DFT-LDA predicts that Hf2V2CN2 (space group No. 44) has a near-Fermi-level density of states (DOS, window half-width ≈ 0.2 eV) of 0.561 states/eV per atom.

HISS predicts that Cu2GeTe3 (copper germanium telluride) (space group No. 44) (-1.5% strain applied along the [001] axis) has a near-Fermi-level density of states (DOS, window half-width ≈ 0.2 eV) of 0.034 states/eV per atom.

HSEsol gives LaY3 (space group P-6m2) (on the lattice of LaSc3) (remark: doubtful: the k-mesh, or the interpolation on it, may be too coarse) a near-Fermi-level density of states (DOS, window half-width ≈ 0.2 eV) of 1.290 states/eV per atom and a mean Fermi speed of 2.618 10⁵ m/s.

HSE06 hybrid DFT predicts that Zr3S2Se2Te2 (space group P3m1) has a near-Fermi-level density of states (DOS, window half-width ≈ 0.2 eV) of 0.105 states/eV per atom.

r2SCAN meta-GGA predicts that FeCuN (space group No. 129) has a near-Fermi-level density of states (DOS, window half-width ≈ 0.2 eV) of 0.442 states/eV per atom, a spin polarization P close to the Fermi level of -3.25 % and a maximum local spin moment of 3.195 μ_B.

r2SCAN meta-GGA gives CaLu2S3 (space group P-3m1) a near-Fermi-level density of states (DOS, window half-width ≈ 0.2 eV) of 0.293 states/eV per atom.

DFT-LDA predicts that Pd2AuCu (space group P4/mmm) has a near-Fermi-level density of states (DOS, window half-width ≈ 0.2 eV) of 0.741 states/eV per atom and a mean Fermi speed of 4.212 10⁵ m/s.

HSE06 hybrid DFT predicts that WPd3 (space group No. 139) (at 5 GPa) has a near-Fermi-level density of states (DOS, window half-width ≈ 0.2 eV) of 0.481 states/eV per atom and a mean Fermi speed of 5.394 10⁵ m/s.

optB88-vdW gives YZrBi (space group No. 129) a near-Fermi-level density of states (DOS, window half-width ≈ 0.2 eV) of 0.896 states/eV per atom.

HSE06 hybrid DFT predicts that MgPd2In3 (space group P6/mmm) has a near-Fermi-level density of states (DOS, window half-width ≈ 0.2 eV) of 0.302 states/eV per atom, a stiffness matrix element C11 of 63.78 GPa, a stiffness matrix element C12 of 80.33 GPa, a stiffness matrix element C13 of 75.97 GPa, a stiffness matrix element C33 of 152.6 GPa and a stiffness matrix element C44 of 46.05 GPa.

r2SCAN meta-GGA gives VCrO2 (space group No. 166) (remark: not the ground state; doubtful: it relaxed to a cell whose proportions differ from the given one's by over 8%) a near-Fermi-level density of states (DOS, window half-width ≈ 0.2 eV) of 0.416 states/eV per atom, a mean Fermi speed of 2.535 10⁵ m/s, a spin polarization P close to the Fermi level of 34.03 % and a maximum local spin moment of 3.057 μ_B.

DFT-LDA predicts that RuPt3 (space group No. 47) has a near-Fermi-level density of states (DOS, window half-width ≈ 0.2 eV) of 1.262 states/eV per atom.

r2SCAN+rVV10 predicts that Hf2AgGa (space group Fm-3m) has a near-Fermi-level density of states (DOS, window half-width ≈ 0.2 eV) of 0.376 states/eV per atom and a mean Fermi speed of 2.581 10⁵ m/s.

GGA-PBEsol gives LiSnP (space group No. 186) (cell parameters taken from LiZnP) a near-Fermi-level density of states (DOS, window half-width ≈ 0.2 eV) of 0.318 states/eV per atom.

HISS gives NbW3 (space group No. 71) (at 8 GPa) a near-Fermi-level density of states (DOS, window half-width ≈ 0.2 eV) of 0.286 states/eV per atom and a mean Fermi speed of 9.239 10⁵ m/s.

DFT-LDA predicts that TiCd2Sn (space group P4/mmm) has a near-Fermi-level density of states (DOS, window half-width ≈ 0.2 eV) of 0.460 states/eV per atom and a mean Fermi speed of 4.716 10⁵ m/s.

As measured, Fe3Ge (Pm-3m) has an ordered moment of 2.2 μB (for Fe, magnetization and Mossbauer spectroscopy). DFT-LDA gives L12 Fe3Ge a near-Fermi-level density of states (DOS, window half-width ≈ 0.2 eV) of 0.937 states/eV per atom, a mean Fermi speed of 2.132 10⁵ m/s, a spin polarization P close to the Fermi level of -67.85 % and a maximum local spin moment of 2.113 μ_B.

r2SCAN+SOC predicts that HfTaMo4 (space group No. 65) has a near-Fermi-level density of states (DOS, window half-width ≈ 0.2 eV) of 0.507 states/eV per atom.

WC predicts that Ti3MoNi2 (space group P4/mmm) has a near-Fermi-level density of states (DOS, window half-width ≈ 0.2 eV) of 1.165 states/eV per atom.

GGA-PBEsol predicts that BaSrCa2Pt (space group No. 123) has a near-Fermi-level density of states (DOS, window half-width ≈ 0.2 eV) of 0.740 states/eV per atom, a G_Hill of 13.84 GPa, a Hill Young's modulus E_H of 35.44 GPa, a stiffness matrix element C11 of 52.85 GPa, a stiffness matrix element C12 of 15.02 GPa and a stiffness matrix element C13 of 12.49 GPa.

GGA-PBEsol predicts that MgCdPd3Si (space group No. 160) (-1.6% strain applied along the [1-100] axis) has a near-Fermi-level density of states (DOS, window half-width ≈ 0.2 eV) of 0.212 states/eV per atom, a strain energy of 2.144 meV per atom and an axial stress under uniaxial loading (tensile positive) of -2.699 GPa.

r2SCAN meta-GGA predicts that MoCu3 (space group No. 59) (cell parameters taken from MoNi3) has a near-Fermi-level density of states (DOS, window half-width ≈ 0.2 eV) of 0.792 states/eV per atom.

r2SCAN meta-GGA gives HfTaNbC2 (space group Imm2) (+1% biaxial strain in the (001) plane) a near-Fermi-level density of states (DOS, window half-width ≈ 0.2 eV) of 0.302 states/eV per atom, a strain energy of 4.530 meV per atom and an average in-plane stress (tensile positive) of 5.113 GPa.

DFT-LDA predicts that ordered CdS0.75Se0.25 (space group No. 139) has a near-Fermi-level density of states (DOS, window half-width ≈ 0.2 eV) of 0.229 states/eV per atom.

r2SCAN+SOC predicts that TaW5Mo2 (space group I4/mmm) has a near-Fermi-level density of states (DOS, window half-width ≈ 0.2 eV) of 0.406 states/eV per atom.

AM05 gives PdIn (space group No. 198) a near-Fermi-level density of states (DOS, window half-width ≈ 0.2 eV) of 0.289 states/eV per atom.

GGA-PBEsol predicts that InCu2Sn4 (space group R-3m) (-2% biaxial strain in the (11-20) plane) has a near-Fermi-level density of states (DOS, window half-width ≈ 0.2 eV) of 0.381 states/eV per atom, a strain energy of 4.591 meV per atom and an average in-plane stress (tensile positive) of -1.598 GPa.

r2SCAN meta-GGA gives Co2Al2Si (space group No. 164) (+2% strain applied along the [0001] axis) a near-Fermi-level density of states (DOS, window half-width ≈ 0.2 eV) of 0.589 states/eV per atom, a strain energy of 4.170 meV per atom and an axial stress under uniaxial loading (tensile positive) of 5.229 GPa.

GGA-PBEsol gives NbRu3 (space group P63/mmc) a near-Fermi-level density of states (DOS, window half-width ≈ 0.2 eV) of 1.345 states/eV per atom.

r2SCAN+rVV10 predicts that TaNiCu2 (space group No. 99) has a near-Fermi-level density of states (DOS, window half-width ≈ 0.2 eV) of 0.502 states/eV per atom and a mean Fermi speed of 4.626 10⁵ m/s.

r2SCAN meta-GGA predicts that TiRuGe (space group No. 189) has a near-Fermi-level density of states (DOS, window half-width ≈ 0.2 eV) of 0.556 states/eV per atom.

HSEsol predicts that LaTaAs (space group No. 129) (cell parameters taken from LaZrAs) has a near-Fermi-level density of states (DOS, window half-width ≈ 0.2 eV) of 0.897 states/eV per atom.